Relaxed structures from a DFT study of interstitial B in Te (P3121)

They can include metastable forms and reference structures, such as a clean host or a free molecule. Learned potentials proposed many of the starting structures, and made any amorphous part.

A periodic cell (BTe54, charge -3), relaxed in r2SCAN+rVV10 with forces of up to 0.11 eV/Å left:
55
Lattice="-13.4167 0 0 -6.7084 -11.6192 0 -6.7084 3.8731 11.8911" pbc="T T T"
Te -18.57 -9.167 0.01
Te -11.805 -4.976 0.021
Te -9.558 -1.155 0.015
Te -14.096 -8.845 0.166
Te -5.156 -1.41 0.249
Te -8.064 -7.787 1.747
Te -16.551 -7.834 1.899
Te -3.368 0.15 1.911
Te -12.171 -7.563 2.05
Te -14.472 -3.75 1.992
Te -9.886 -3.737 2.012
Te -12.246 0.005 2.025
Te -7.598 0.106 1.991
Te -5.361 -3.979 2.586
Te -18.823 -7.396 3.702
Te -9.527 -6.616 3.83
Te -16.089 -10.3 3.867
Te -5.008 1.198 3.928
Te -13.914 -6.434 3.95
Te -16.133 -2.633 3.969
Te -11.555 -2.631 3.972
Te -7.238 -2.427 4.01
Te -13.983 0.903 3.996
B -18.632 -5.347 4.513
Te -16.778 -5.06 5.734
Te -20.513 -5.006 5.799
Te -18.782 -9.378 6.027
Te -23.009 -8.867 5.978
Te -13.969 -8.615 5.966
Te -11.589 -4.787 6.01
Te -14.193 -1.538 6.015
Te -18.494 -1.074 6.041
Te -9.399 -0.86 5.953
Te -16.949 -7.456 7.769
Te -12.124 -7.524 7.945
Te -21.157 -7.726 7.953
Te -14.275 -3.735 8.021
Te -9.706 -3.702 8.006
Te -18.765 -3.608 8.037
Te -16.61 0.184 7.952
Te -7.654 0.33 7.979
Te -12.051 0.032 8.071
Te -18.64 -6.605 9.773
Te -16.216 -2.717 9.771
Te -22.886 -6.688 9.908
Te -13.871 -6.501 9.907
Te -18.366 1.187 9.9
Te -9.424 1.38 9.923
Te -11.475 -2.73 9.995
Te -20.596 -2.57 9.965
Te -13.873 0.987 10.009
Te -16.66 -5.154 11.747
Te -14.187 -1.341 11.77
Te -7.505 2.579 11.822
Te -23.115 -1.368 11.862

A periodic cell (BTe54, charge -3), relaxed in r2SCAN+rVV10:
55
Lattice="-13.4167 0 0 -6.7084 -11.6192 0 -6.7084 3.8731 11.8911" pbc="T T T"
Te -9.468 -8.792 0.039
Te -3.228 -5.379 0.006
Te -11.736 -4.772 0.007
Te -1.024 -1.572 0.018
Te -5.098 -1.014 0.03
Te -13.866 -8.589 0.075
Te -9.488 -1.022 0.087
Te -7.587 -7.597 1.992
Te -12.125 -7.527 2.026
Te -14.563 -3.834 2.004
Te -9.945 -3.702 2.011
Te -5.484 -3.615 2.018
Te -7.76 0.236 2.018
Te -16.71 -7.675 2.065
Te -12.227 -0.112 2.074
Te -3.217 0.129 2.051
Te -16.486 -10.343 3.868
Te -13.977 -6.553 3.947
Te -9.295 -6.604 3.94
Te -16.353 -2.884 3.902
Te -14.14 0.812 3.896
Te -18.407 -6.587 3.963
Te -11.746 -2.733 4.021
Te -7.275 -2.603 3.996
Te -5.064 1.233 3.966
Te -14.365 -9.118 5.813
Te -12.049 -5.15 5.78
Te -18.603 -9.209 5.874
Te -22.808 -8.725 5.932
Te -16.41 -5.226 5.933
Te -14.289 -1.344 5.85
Te -20.594 -4.777 5.972
Te -5.052 -0.892 5.971
Te -9.742 -1.363 6.114
Te -20.637 -7.862 7.622
Te -12.033 0.079 7.846
Te -16.459 -7.705 7.924
Te -7.917 0.107 7.856
Te -14.478 -3.737 7.95
Te -18.847 -3.643 7.963
Te -16.625 0.207 7.958
Te -12.211 -7.517 8.078
Te -10.325 -4.126 8.177
B -10.962 -6.031 9.384
Te -13.919 1.174 9.813
Te -22.34 -6.758 9.941
Te -14.319 -6.817 9.862
Te -18.285 -6.651 9.873
Te -16.176 -2.738 9.892
Te -20.618 -2.604 9.876
Te -11.837 -2.491 9.918
Te -9.649 1.083 9.882
Te -18.39 1.29 9.885
Te -12.013 -5.653 11.319
Te -14.043 -0.867 11.82

A periodic cell (BTe54, charge -2, atomic moments summing to 0.6 μB), relaxed in r2SCAN+rVV10 with forces of up to 0.12 eV/Å left:
55
Lattice="-13.4167 0 0 -6.7084 -11.6192 0 -6.7084 3.8731 11.8911" pbc="T T T"
Te -16.272 -5.036 0.029
Te -9.647 -1.056 0.007
Te -7.305 -5.317 0.137
Te -11.774 -5.005 0.053
Te -14.086 -1.132 0.054
Te -5.219 -1.34 0.156
Te -3.348 0.039 1.91
Te -7.776 0.185 1.914
Te -16.553 -7.556 2.011
Te -12.097 -7.64 1.967
Te -14.361 -3.777 2.02
Te -9.862 -3.796 2.021
Te -12.236 0.04 1.985
Te -7.576 -7.818 2.123
Te -5.439 -3.768 2.094
Te -18.352 -6.422 3.833
Te -5.171 1.067 3.825
Te -13.836 -6.567 3.901
Te -11.633 -2.776 3.943
Te -7.293 -2.769 3.919
Te -9.535 1.218 3.858
Te -9.365 -6.825 3.992
Te -16.098 -2.75 3.966
Te -13.985 1.04 3.953
Te -9.864 -9.088 5.762
Te -5.329 -1.22 5.823
Te -14.031 -8.724 5.935
Te -16.217 -4.948 5.936
Te -11.696 -4.938 5.948
Te -9.539 -0.978 5.905
Te -13.992 -1.135 5.985
Te -18.555 -8.599 6.164
Te -20.439 -5.309 6.347
B -19.803 -7.196 7.462
Te -16.855 -0.07 7.868
Te -7.773 0.078 7.924
Te -12.23 -7.68 7.981
Te -16.366 -7.62 7.986
Te -9.896 -3.876 7.96
Te -14.38 -3.846 7.98
Te -18.829 -3.599 7.971
Te -12.208 -0.058 8.017
Te -21.605 -8.343 8.091
Te -18.674 -6.809 9.453
Te -14.054 -6.617 9.92
Te -20.701 -2.764 9.927
Te -11.706 -2.816 9.88
Te -18.469 1.004 9.89
Te -9.504 1.038 9.921
Te -23.127 -6.604 9.987
Te -16.126 -2.911 9.998
Te -13.975 0.705 10.064
Te -16.512 -5.201 11.716
Te -11.812 -5.026 11.784
Te -20.828 -4.952 11.885

A periodic cell (BTe54, charge +2, atomic moments summing to 0.6 μB), relaxed in r2SCAN+rVV10 with forces of up to 0.22 eV/Å left:
55
Lattice="-13.4167 0 0 -6.7084 -11.6192 0 -6.7084 3.8731 11.8911" pbc="T T T"
Te -13.955 -8.773 0.004
Te -9.536 -8.767 0.019
Te -2.799 -4.847 -0.001
Te -9.47 -1.158 0.029
Te -5.114 -0.951 0.033
Te -12.34 -0.058 1.909
Te -7.6 -0.086 1.941
Te -12.109 -7.665 1.966
Te -7.75 -7.71 2.005
Te -9.974 -3.892 2.008
Te -5.474 -3.876 1.97
Te -14.415 -3.703 1.954
Te -3.253 0.092 2.006
Te -16.638 -7.806 2.406
Te -9.782 0.386 3.836
Te -13.857 -6.444 3.855
Te -16.214 -2.7 3.922
Te -13.973 1.049 3.931
Te -9.493 -6.679 3.97
Te -18.55 -6.334 3.974
Te -11.773 -2.968 3.991
Te -7.232 -2.868 3.967
Te -5.029 1.092 3.954
B -16.428 -9.037 4.388
Te -14.427 -8.702 5.492
Te -18.229 -8.628 5.788
Te -16.189 -4.789 5.938
Te -22.947 -8.809 5.99
Te -11.827 -5.136 6.004
Te -20.675 -4.964 5.965
Te -14.029 -1.085 5.951
Te -18.461 -1.033 5.962
Te -9.599 -1.516 6.225
Te -14.398 -3.767 7.949
Te -12.252 -0.025 7.917
Te -7.81 -0.026 7.899
Te -16.659 0.053 7.935
Te -21.149 -7.768 7.961
Te -12.184 -7.701 7.97
Te -16.519 -7.61 7.97
Te -9.973 -3.944 8.047
Te -18.827 -3.826 7.953
Te -9.579 1.012 9.839
Te -18.413 -6.593 9.863
Te -13.887 -6.614 9.876
Te -20.626 -2.82 9.896
Te -16.21 -2.747 9.888
Te -13.984 1.025 9.878
Te -18.436 1.116 9.864
Te -22.864 -6.743 9.965
Te -11.775 -2.904 9.999
Te -7.42 2.829 11.805
Te -25.25 -5.096 11.885
Te -14.049 -1.122 11.864
Te -18.46 -1.022 11.873

A periodic cell (BTe54, charge +2, atomic moments summing to 0.6 μB), relaxed in r2SCAN+rVV10 with forces of up to 0.11 eV/Å left:
55
Lattice="-13.4167 0 0 -6.7084 -11.6192 0 -6.7084 3.8731 11.8911" pbc="T T T"
Te -5.155 -8.876 0.003
Te -9.579 -8.839 0.041
Te -13.955 -8.222 0.012
Te -7.387 -4.968 0.001
Te -9.615 -1.121 0.009
Te -14.018 -1.046 0.006
Te -5.584 -3.92 1.928
Te -7.805 0.025 1.889
Te -16.731 -7.798 1.959
Te -7.745 -7.755 1.996
Te -12.24 0.026 1.994
Te -3.264 -0.011 1.967
Te -12.145 -7.607 2.112
Te -14.326 -3.758 2.112
Te -9.968 -3.822 2.128
Te -18.501 -6.795 3.938
Te -14.107 -6.639 3.909
Te -16.262 -2.781 3.92
Te -7.337 -2.848 3.876
Te -9.542 1.039 3.869
Te -5.05 1.042 3.896
Te -14.034 1.051 3.934
Te -9.491 -6.71 3.987
Te -11.756 -2.805 3.994
Te -18.565 -8.889 5.933
Te -14.084 -8.8 5.931
Te -11.996 -5.064 5.909
Te -20.666 -4.968 5.898
Te -5.062 -1.062 5.862
Te -9.59 -1.046 5.857
Te -22.984 -8.848 5.962
Te -16.331 -4.971 5.986
Te -14.075 -1.063 5.967
Te -18.711 -3.908 7.714
Te -10.232 -3.995 7.847
Te -7.727 0.284 7.77
Te -16.746 -7.788 7.936
Te -21.237 -7.746 7.942
Te -12.27 -7.749 7.936
Te -16.74 -0.013 7.946
Te -12.307 0 7.94
Te -14.489 -3.883 7.968
Te -20.952 -2.526 9.051
Te -9.485 1.195 9.807
Te -23.004 -6.743 9.901
Te -18.48 -6.725 9.887
Te -14.035 -6.697 9.882
Te -16.27 -2.875 9.905
Te -11.813 -2.886 9.888
Te -18.56 0.982 9.863
Te -14.066 1.034 9.881
B -20.723 -2.191 11.226
Te -18.665 -1.195 11.835
Te -22.615 -1.046 11.865
Te -11.774 2.772 11.857

A periodic cell (BTe117, charge +2, atomic moments summing to 0.6 μB), relaxed in r2SCAN+rVV10:
118
Lattice="11.1806 11.6192 5.9455 -11.1806 11.6192 -5.9455 -6.7084 11.6192 11.8911" pbc="T T T"
Te -10.04 11.605 -3.978
Te -5.091 8.798 -2.004
Te -7.341 12.643 -1.991
Te -9.628 16.446 -2.029
Te -5.083 16.51 -1.987
Te -7.479 18.223 -0.086
Te -2.746 18.308 -0.098
Te -0.595 22.234 -0.069
Te -5.065 6.718 -0.027
Te -0.621 6.704 -0.011
Te -7.32 10.581 -0.01
Te -2.852 10.598 0.006
Te -9.581 14.411 0.003
Te -5.052 14.429 -0.02
Te -0.58 14.424 -0.021
Te -11.81 18.331 -0.005
Te -0.809 19.319 1.746
Te -3.252 23.546 1.764
Te -5.498 11.583 1.939
Te -7.774 15.487 1.946
Te -5.712 19.26 1.858
Te -1.053 3.844 1.965
Te 3.38 3.837 1.954
Te -3.28 7.741 1.961
Te 1.148 7.737 1.983
Te -1.061 11.618 1.992
Te 3.392 11.614 1.985
Te -12.186 15.508 1.979
Te -3.289 15.482 1.964
Te 1.186 15.465 1.984
Te -14.455 19.353 1.986
Te -10.025 19.361 1.977
Te 3.458 19.371 2.018
Te -3.01 20.686 3.11
Te -2.82 4.922 3.949
Te -7.342 12.624 3.924
Te 6.092 12.715 3.898
Te -9.529 16.541 3.947
Te -5.073 16.516 3.933
Te -11.793 20.42 3.949
Te -7.302 20.382 3.926
Te -0.668 24.206 3.95
Te -4.999 24.431 3.867
Te -5.06 8.762 3.957
Te -0.626 8.783 3.965
Te 3.837 8.765 3.962
Te 1.615 12.641 3.972
Te -2.858 12.652 3.964
Te -0.583 16.514 3.953
Te 3.874 16.511 3.974
Te 1.626 20.368 3.971
B -2.756 21.061 5.275
Te -2.851 10.586 5.948
Te 1.618 10.561 5.947
Te 6.093 10.658 5.855
Te 3.842 14.43 5.939
Te -9.526 14.483 5.933
Te -5.068 14.477 5.909
Te -0.602 14.467 5.941
Te 8.313 14.517 5.902
Te -11.787 18.349 5.93
Te -7.278 18.347 5.936
Te -0.73 22.083 5.888
Te -14.035 22.222 5.933
Te -9.557 22.191 5.932
Te -4.646 22.235 5.908
Te -7.284 26.035 5.949
Te -2.791 26.118 5.941
Te -7.301 10.557 5.952
Te 1.642 18.313 5.969
Te -2.756 18.924 6.003
Te -5.524 11.63 7.935
Te -1.063 11.621 7.923
Te 3.399 11.618 7.911
Te -7.734 15.534 7.915
Te -3.278 15.518 7.886
Te 1.181 15.488 7.932
Te 5.631 15.466 7.944
Te 3.452 19.343 7.93
Te -9.999 19.4 7.901
Te -5.515 19.382 7.939
Te -12.258 23.238 7.923
Te -7.796 23.205 7.917
Te -10.007 27.101 7.929
Te -5.477 27.073 7.911
Te -0.949 19.452 8.103
Te -3.077 23.341 8.076
Te 1.331 23.296 8.132
Te -9.539 16.624 9.811
Te 1.629 12.647 9.892
Te -7.328 12.714 9.875
Te -2.858 12.668 9.897
Te -5.062 16.537 9.863
Te -0.612 16.509 9.915
Te 3.854 16.505 9.934
Te -7.328 20.386 9.919
Te -9.548 24.279 9.904
Te -5.041 24.263 9.925
Te -7.267 28.108 9.876
Te -2.813 28.121 9.907
Te -5.069 32.011 9.9
Te -2.829 20.412 10.015
Te 1.698 20.379 9.95
Te -0.532 24.28 9.988
Te -5.099 14.456 11.837
Te -0.611 14.438 11.888
Te -2.861 18.305 11.924
Te 1.657 18.29 11.899
Te 6.132 18.316 11.886
Te -5.103 22.188 11.904
Te -0.593 22.169 11.944
Te -2.842 26.063 11.903
Te -5.052 29.919 11.914
Te 3.473 19.346 13.841
Te -1.072 19.348 13.891
Te 1.203 23.264 13.871
Te -1.039 27.123 13.872
Te 1.674 20.382 15.795

A periodic cell (BTe54, charge +1, atomic moments summing to 1.2 μB), relaxed in r2SCAN+rVV10 with forces of up to 0.18 eV/Å left:
55
Lattice="-13.4167 0 0 -6.7084 -11.6192 0 -6.7084 3.8731 11.8911" pbc="T T T"
Te -5.164 -8.868 0.006
Te -9.587 -8.814 0.04
Te -14.002 -8.25 0.01
Te -7.371 -4.937 0.021
Te -9.611 -1.169 0.041
Te -14.033 -1.06 0.011
Te -7.782 0.019 1.894
Te -16.731 -7.775 1.953
Te -7.748 -7.726 1.997
Te -5.496 -3.9 1.958
Te -12.245 0.022 1.994
Te -3.271 0.004 1.974
Te -12.177 -7.623 2.105
Te -14.32 -3.782 2.108
Te -9.904 -3.808 2.162
Te -18.506 -6.778 3.937
Te -14.135 -6.643 3.906
Te -16.233 -2.793 3.939
Te -7.197 -2.824 3.916
Te -9.54 1.036 3.858
Te -5.053 1.035 3.911
Te -14.027 1.051 3.939
Te -9.506 -6.668 3.969
Te -11.768 -2.837 3.972
Te -9.604 -1.039 5.836
Te -18.57 -8.867 5.927
Te -14.115 -8.792 5.934
Te -12.027 -5.078 5.915
Te -20.646 -4.941 5.9
Te -5.056 -1.085 5.881
Te -9.575 -8.828 5.952
Te -16.323 -4.973 6
Te -14.083 -1.066 5.967
Te -10.254 -3.995 7.833
Te -18.674 -3.919 7.754
Te -7.74 0.283 7.75
Te -16.746 -7.76 7.929
Te -21.252 -7.741 7.939
Te -12.279 -7.741 7.94
Te -16.735 -0.004 7.947
Te -12.301 0.004 7.941
Te -14.459 -3.867 7.985
Te -20.976 -2.588 9.014
Te -9.478 1.172 9.785
Te -23.022 -6.784 9.91
Te -18.486 -6.7 9.883
Te -14.041 -6.703 9.89
Te -11.851 -2.887 9.873
Te -16.267 -2.837 9.908
Te -18.561 0.962 9.864
Te -14.044 1.039 9.9
B -20.717 -2.225 11.188
Te -18.731 -1.221 11.797
Te -22.637 -1.07 11.804
Te -11.779 2.791 11.866

A periodic cell (BTe54, charge +1), relaxed in r2SCAN+rVV10:
55
Lattice="-13.4167 0 0 -6.7084 -11.6192 0 -6.7084 3.8731 11.8911" pbc="T T T"
Te -18.513 -8.808 0.033
Te -9.641 -8.77 0.01
Te -11.851 -4.966 0.035
Te -9.592 -1.058 0.016
Te -3.234 0.391 1.804
Te -5.764 -4.041 1.887
Te -14.282 -3.925 1.853
Te -16.76 -7.738 2.01
Te -12.274 -7.713 1.986
Te -7.817 -7.72 2.002
Te -10.028 -3.882 2.017
Te -12.29 -0.033 1.998
Te -7.815 0.008 1.985
Te -16.549 -2.59 3.048
Te -4.985 1.215 3.821
Te -18.57 -6.785 3.947
Te -14.002 -6.675 3.945
Te -9.564 -6.681 3.95
Te -7.319 -2.907 3.928
Te -14.098 0.938 3.939
Te -9.568 1.029 3.938
Te -11.78 -2.858 3.973
B -16.29 -2.308 5.21
Te -14.03 -8.813 5.927
Te -14.265 -1.272 5.891
Te -18.149 -1.099 5.894
Te -18.557 -8.893 5.977
Te -9.565 -8.788 5.959
Te -20.777 -4.996 5.955
Te -11.814 -4.947 6
Te -16.183 -4.414 5.988
Te -9.586 -1.095 5.956
Te -16.749 -7.778 7.877
Te -21.198 -7.71 7.943
Te -12.239 -7.734 7.913
Te -18.921 -3.913 7.92
Te -7.766 -0.052 7.89
Te -9.976 -3.855 7.957
Te -12.218 0.045 8.003
Te -16.581 0.107 8.015
Te -14.421 -3.721 8.082
Te -18.48 -6.699 9.825
Te -16.395 -2.741 9.844
Te -9.489 0.999 9.85
Te -22.974 -6.677 9.889
Te -14.004 -6.718 9.86
Te -20.699 -2.885 9.877
Te -11.717 -2.794 9.926
Te -18.463 1.084 9.854
Te -13.989 1.055 9.898
Te -14.276 -1.175 11.825
Te -22.874 -1.102 11.826
Te -7.311 2.768 11.816
Te -11.762 2.858 11.811
Te -20.781 -4.968 11.886

A periodic cell (BTe54, charge +3), relaxed in HSE06 with forces of up to 0.14 eV/Å left:
55
Lattice="-13.4167 0 0 -6.7084 -11.6192 0 -6.7084 3.8731 11.8911" pbc="T T T"
Te -5.169 -8.855 0
Te -9.569 -8.824 0.032
Te -15.886 -4.801 0.048
Te -13.98 -1.003 0.002
Te -16.814 -7.829 1.948
Te -5.692 -3.953 1.9
Te -7.85 0.004 1.896
Te -7.812 -7.782 1.991
Te -12.104 -7.605 2.049
Te -3.282 -0.055 1.96
Te -12.264 0.016 1.997
Te -9.996 -3.791 2.176
Te -14.35 -3.705 2.175
Te -7.417 -2.918 3.813
Te -18.506 -6.871 3.946
Te -13.994 -6.745 3.937
Te -16.282 -2.773 3.921
Te -14.03 0.995 3.933
Te -9.529 0.988 3.888
Te -5.036 1.035 3.869
Te -9.529 -6.792 3.978
Te -11.767 -2.809 4.042
Te -5.061 -0.986 5.841
Te -18.562 -8.916 5.936
Te -13.963 -8.777 5.901
Te -20.642 -4.979 5.85
Te -9.637 -1.063 5.871
Te -22.979 -8.841 5.961
Te -11.905 -4.981 5.968
Te -16.292 -4.946 5.978
Te -14.077 -1.042 5.967
Te -18.574 -4.023 7.464
Te -16.764 -7.885 7.91
Te -21.267 -7.758 7.931
Te -12.254 -7.738 7.926
Te -10.213 -3.898 7.904
Te -16.803 -0.008 7.92
Te -12.371 -0.022 7.95
Te -7.813 0.083 7.865
Te -14.506 -3.875 8.003
Te -20.774 -2.404 9.155
Te -18.554 1.022 9.839
Te -22.981 -6.755 9.886
Te -18.432 -6.831 9.857
Te -14.016 -6.748 9.866
Te -16.299 -2.923 9.893
Te -11.869 -2.905 9.894
Te -14.097 1.002 9.876
Te -9.529 1.145 9.895
B -20.692 -1.971 11.312
Te -18.6 -1.049 11.827
Te -20.678 -4.163 11.887
Te -14.143 -1.085 11.856
Te -16.317 2.826 11.872
Te -11.745 2.763 11.855

A periodic cell (BTe54, charge +2, net moment 1 μB), relaxed in HSE06 with forces of up to 0.12 eV/Å left:
55
Lattice="-13.4167 0 0 -6.7084 -11.6192 0 -6.7084 3.8731 11.8911" pbc="T T T"
Te -5.129 -8.839 0.003
Te -13.926 -8.168 0.043
Te -13.995 -1.007 0.011
Te -9.56 -8.805 0.053
Te -5.627 -3.938 1.908
Te -7.838 -0.002 1.901
Te -16.764 -7.798 1.954
Te -7.79 -7.754 2.004
Te -12.275 0.018 1.998
Te -3.303 -0.019 1.963
Te -12.183 -7.593 2.131
Te -14.357 -3.772 2.109
Te -10.018 -3.83 2.128
Te -7.341 -2.918 3.845
Te -18.473 -6.821 3.939
Te -14.087 -6.673 3.94
Te -16.249 -2.847 3.925
Te -14.016 1.016 3.942
Te -9.534 1.015 3.866
Te -5.037 1.018 3.89
Te -9.474 -6.744 3.997
Te -11.751 -2.846 4.009
Te -18.537 -8.851 5.943
Te -14.073 -8.765 5.927
Te -11.974 -5.02 5.918
Te -20.636 -4.939 5.88
Te -9.558 -0.987 5.872
Te -5.046 -1.031 5.857
Te -22.956 -8.809 5.966
Te -16.327 -4.935 5.994
Te -14.06 -1.029 5.963
Te -18.757 -3.884 7.71
Te -7.751 0.282 7.763
Te -21.26 -7.75 7.948
Te -16.78 -7.79 7.936
Te -12.32 -7.753 7.929
Te -10.248 -3.983 7.854
Te -16.793 -0.027 7.926
Te -12.338 -0.011 7.934
Te -14.545 -3.892 7.965
Te -20.94 -2.528 9.064
Te -9.447 1.166 9.796
Te -23.003 -6.774 9.891
Te -18.457 -6.763 9.896
Te -14.027 -6.729 9.887
Te -16.275 -2.909 9.911
Te -11.806 -2.921 9.885
Te -18.558 0.943 9.857
Te -14.054 1.002 9.877
B -20.682 -2.166 11.219
Te -18.63 -1.165 11.819
Te -22.553 -1.016 11.847
Te -14.091 -1.07 11.868
Te -16.305 2.804 11.883
Te -11.754 2.804 11.871

A periodic cell (BTe54, net moment 1 μB), relaxed in HSE06:
55
Lattice="-13.4167 0 0 -6.7084 -11.6192 0 -6.7084 3.8731 11.8911" pbc="T T T"
Te -18.458 -8.757 0.038
Te -14.011 -8.789 0.036
Te -9.672 -8.736 0.025
Te -9.553 -1.028 0.045
Te -11.8 -4.928 0.067
Te -3.274 0.387 1.805
Te -5.802 -4.094 1.906
Te -14.265 -3.948 1.919
Te -16.786 -7.761 2.045
Te -7.875 -7.757 2.017
Te -12.287 -7.701 2.028
Te -12.31 -0.047 2.024
Te -7.817 -0.006 2.015
Te -10.024 -3.89 2.053
Te -16.547 -2.719 3.051
Te -4.934 1.131 3.839
Te -7.3 -2.962 3.947
Te -18.558 -6.873 3.996
Te -13.977 -6.685 3.988
Te -9.542 -6.738 3.99
Te -11.746 -2.874 4.01
Te -14.083 0.863 3.961
Te -9.512 0.994 3.982
B -16.209 -2.348 5.188
Te -14.274 -1.295 5.833
Te -18.075 -1.12 5.847
Te -18.519 -8.93 6.026
Te -22.95 -8.78 5.993
Te -13.987 -8.766 5.974
Te -20.736 -4.969 5.979
Te -11.766 -4.892 6.038
Te -16.173 -4.418 6.024
Te -9.531 -1.05 5.985
Te -16.752 -7.798 7.899
Te -18.921 -3.913 7.924
Te -7.696 -0.067 7.901
Te -21.22 -7.745 7.97
Te -12.263 -7.744 7.958
Te -9.987 -3.84 7.985
Te -16.552 0.034 8.016
Te -14.473 -3.751 8.112
Te -12.181 0.036 8.082
Te -18.461 -6.748 9.834
Te -13.985 -6.77 9.91
Te -22.929 -6.723 9.928
Te -20.651 -2.913 9.901
Te -16.395 -2.784 9.888
Te -11.669 -2.784 9.947
Te -18.392 0.997 9.887
Te -13.984 0.971 9.925
Te -9.319 0.955 9.885
Te -14.268 -1.177 11.839
Te -11.716 2.909 11.848
Te -22.773 -1.06 11.866
Te -20.663 2.766 11.865

A periodic cell (BTe54, charge -1), relaxed in HSE06:
55
Lattice="-13.4167 0 0 -6.7084 -11.6192 0 -6.7084 3.8731 11.8911" pbc="T T T"
Te -2.863 -4.747 0.012
Te -18.142 -9.144 0.096
Te -14.379 -8.688 0.222
B -16.377 -8.67 1.398
Te -7.796 -0.225 1.842
Te -7.773 -7.816 1.928
Te -12.243 -0.18 1.946
Te -3.339 -0.063 1.943
Te -10.037 -3.958 1.973
Te -14.424 -3.753 1.966
Te -5.732 -3.8 2.039
Te -12.312 -7.832 2.083
Te -16.546 -6.705 2.402
Te -16.173 -10.117 3.194
Te -9.495 -6.828 3.881
Te -16.168 -2.82 3.924
Te -13.902 0.903 3.91
Te -5.079 0.886 3.909
Te -18.769 -6.555 4.043
Te -11.715 -2.956 3.973
Te -7.509 -2.762 4.017
Te -13.615 -6.766 4.181
Te -22.943 -8.886 5.896
Te -18.411 -8.683 5.892
Te -18.499 -1.14 5.929
Te -9.519 -0.919 5.86
Te -13.994 -8.907 6.005
Te -11.618 -5.016 6.038
Te -7.467 -4.88 6
Te -16.209 -4.845 5.954
Te -13.896 -1.075 5.951
Te -21.202 -7.868 7.844
Te -16.798 -7.626 7.899
Te -14.453 -3.899 7.931
Te -16.736 -0.086 7.89
Te -12.079 -0.087 7.886
Te -7.804 -0.125 7.869
Te -12.263 -7.873 7.976
Te -19.15 -3.86 7.994
Te -9.942 -3.95 8.035
Te -22.938 -6.857 9.814
Te -13.892 0.936 9.795
Te -9.499 1.063 9.776
Te -18.55 -6.785 9.886
Te -14.003 -6.797 9.867
Te -16.198 -2.909 9.864
Te -20.861 -2.672 9.856
Te -18.459 0.897 9.855
Te -11.616 -3.126 10.082
Te -16.224 -4.97 11.848
Te -16.254 2.663 11.8
Te -11.736 2.722 11.837
Te -18.484 -1.122 11.885
Te -14.009 -1.031 11.878
Te -7.348 2.749 11.852

A periodic cell (BTe54, charge -2, net moment 1 μB), relaxed in HSE06:
55
Lattice="-13.4167 0 0 -6.7084 -11.6192 0 -6.7084 3.8731 11.8911" pbc="T T T"
Te -18.159 -9.203 0.168
Te -14.49 -8.765 0.306
B -16.419 -8.771 1.525
Te -7.772 -7.775 1.937
Te -14.397 -3.751 1.945
Te -7.878 -0.293 1.894
Te -3.354 -0.029 1.929
Te -12.392 -7.816 2.028
Te -10.09 -3.998 1.951
Te -5.735 -3.792 2.008
Te -12.225 -0.198 1.969
Te -16.517 -6.758 2.436
Te -16.27 -10.24 3.305
Te -9.522 -6.777 3.87
Te -16.137 -2.818 3.902
Te -13.897 0.926 3.913
Te -5.084 0.939 3.89
Te -18.75 -6.492 4.045
Te -11.674 -2.963 3.996
Te -7.533 -2.763 3.985
Te -13.555 -6.68 4.182
Te -22.947 -8.85 5.888
Te -18.413 -8.627 5.899
Te -16.126 -4.831 5.943
Te -13.883 -1.058 5.949
Te -9.571 -1.053 5.904
Te -5.093 -1.12 5.89
Te -14.049 -8.938 6.038
Te -7.463 -4.887 5.971
Te -11.591 -5.077 6.077
Te -7.811 0.037 7.78
Te -21.234 -7.842 7.859
Te -16.781 -7.604 7.91
Te -14.39 -3.88 7.935
Te -19.057 -3.834 7.892
Te -16.759 -0.069 7.86
Te -12.082 -0.066 7.89
Te -12.273 -7.876 7.959
Te -9.87 -3.959 8.077
Te -22.972 -6.847 9.836
Te -16.18 -2.895 9.84
Te -20.698 -2.661 9.752
Te -18.468 0.903 9.826
Te -13.909 0.957 9.789
Te -9.494 1.063 9.773
Te -13.986 -6.799 9.871
Te -18.548 -6.712 9.868
Te -11.55 -3.165 10.122
Te -16.2 -4.944 11.841
Te -18.557 -1.206 11.836
Te -16.313 2.595 11.831
Te -11.756 2.787 11.824
Te -14.011 -1.032 11.856
Te -9.514 -0.915 11.89
Te -7.339 2.738 11.856

A periodic cell (BTe54, charge -3), relaxed in HSE06:
55
Lattice="-13.4167 0 0 -6.7084 -11.6192 0 -6.7084 3.8731 11.8911" pbc="T T T"
Te -11.782 -5.034 0.006
Te -13.909 -0.815 0.216
Te -9.5 -0.551 0.163
Te -18.843 -9.334 0.411
B -12.82 0.52 1.754
Te -16.978 -7.857 1.895
Te -7.815 -7.667 1.923
Te -14.613 -4.07 1.901
Te -5.602 -3.834 1.921
Te -3.171 0.043 1.946
Te -12.175 -7.78 1.993
Te -7.421 0.222 2.045
Te -10.092 -4.187 2.053
Te -11.21 -0.76 2.552
Te -20.711 -10.41 3.568
Te -18.504 -6.749 3.895
Te -16.203 -2.95 3.884
Te -7.258 -2.825 3.912
Te -4.896 1.054 3.946
Te -13.884 -6.903 3.997
Te -9.573 -6.745 3.973
Te -11.872 -3.295 4.05
Te -9.068 1.149 4.11
Te -14.004 -0.868 5.735
Te -18.504 -8.838 5.844
Te -13.997 -9.081 5.902
Te -16.198 -4.902 5.935
Te -7.292 -4.893 5.91
Te -18.447 -1.032 5.948
Te -22.944 -8.802 5.985
Te -11.9 -5.363 6.079
Te -9.752 -1.332 6.052
Te -21.066 -7.661 7.821
Te -10.157 -3.796 7.84
Te -12.408 0.088 7.821
Te -16.703 -7.832 7.857
Te -18.946 -3.84 7.885
Te -14.415 -3.791 7.9
Te -7.94 -0.152 7.872
Te -16.777 0.018 7.958
Te -12.129 -7.923 8.139
Te -18.348 -6.749 9.824
Te -22.633 -6.51 9.76
Te -11.838 -2.943 9.823
Te -16.195 -2.812 9.822
Te -14.052 1.151 9.801
Te -14.035 -6.85 9.863
Te -20.631 -2.841 9.855
Te -9.566 0.925 9.861
Te -18.483 1.056 9.909
Te -16.225 -4.877 11.824
Te -9.723 -1.182 11.784
Te -14.05 -0.97 11.827
Te -11.698 2.846 11.839
Te -20.603 -4.939 11.856
